DFT results

Compound, Space group, System, Theory, Remark, Result, measured
monoclinic ordered Ta0.5Nb0.5As, Cm, -, LAK, -, calculated VBM–CBM gap 0.00 eV, -
LaC2, Fmmm, -, PBEsol, -, cell volume per atom 16.5 A^3/atom, LaC2 (I4/mmm): volume 16.95 Å³/atom (diffraction)
monoclinic ordered In0.5Ga0.5Se, Pm, -, PET-OMat-S+D3(BJ) (machine-learned potential), -, VRH shear modulus G 15.56 GPa; VRH Young's modulus 39.74 GPa, -
B20 CoGe, P213, -, MACE-MPA-0 (machine-learned potential), -, cell volume per atom 12.4 A^3/atom, -
monoclinic ordered Hf0.5Zr0.5O2, Pc, "(0 1 0) surface plane, 10.1-Å-thick slab", LDA, -, VBM depth below vacuum 7.22 eV, -
tetragonal Au3Pt5, I4/mmm, -, PBE, -, a 5.670 Å; lattice constant c 8.171 Å, -
CsCl-type CsI, Pm-3m, -, PBE, -, cell volume per atom 50.9 A^3/atom, volume 47.62 Å³/atom (diffraction)
triclinic BiSb3Se2Te4, P1, "neutral tellurium vacancy (site 1 of 4), 30-atom simulation cell, with respect to the elemental phases", PBE+D3(BJ), -, formation energy 1.50 eV, -
orthorhombic CoGe2Ni, Pmc21, "(0 1 0) surface plane, 5.9-Å-thick slab", PBE, -, work function Φ 4.34 eV, -
trigonal Co9Ta2Ti, P3m1, -, SevenNet-0 (machine-learned potential), -, elastic constant C44 24.73 GPa; νH 0.402, -
PbHfO3, Amm2, -, MACE-MPA-0 (machine-learned potential), -, cell volume per atom 14.6 A^3/atom, "PbHfO3 (Pbam): volume 14.10 Å³/atom (100 K, diffraction)"
orthorhombic ordered Si0.5Ge0.5, Ama2, "(1 0 0) surface plane, 5.9 Å thick hydrogen-passivated film", r2SCAN, -, electron affinity (EA) 3.15 eV, -
Bi2SSb2Se2Te3, -, two-dimensional crystal, PW91, doubtful, VBM depth below vacuum 5.49 eV, -
tetragonal InN4Y3, I4/mmm, "gallium on the indium site, on 1 of 4 sublattice sites", r2SCAN+SOC, doubtful: it includes the strain energy of another functional's geometry, substitutional energy 0.37 eV, -
MgZnF4, Cmmm, "(100) surface, 6.7 Å film", SevenNet-l3i5 (machine-learned potential), -, surface energy 0.41 J/m², -
orthorhombic AlCuO4Sn, Imma, -, PBE, -, a 5.842 Å; b-axis length 6.353 Å; lattice constant c 8.660 Å, -